DFT results

PET-OMat-S (machine-learned potential) run on Hg2MgZnS4 (space group P3m1), 2 + 2 superlattice finished: cell volume per atom = 24.2 Å³/atom
r2SCAN meta-GGA run on rock-salt CsBr (space group Fm-3m) finished: cell volume per atom = 49.0 Å³/atom
PET-OMat-S (machine-learned potential) run on Cd4TeSSe2 (space group P2/m), 2 + 2 superlattice finished: cell volume per atom = 25.5 Å³/atom
DFT (PBEsol) run on epsilon-titanium dihydride finished: cell volume per atom = 7.0 Å³/atom [measured: volume 7.25 Å³/atom (diffraction)]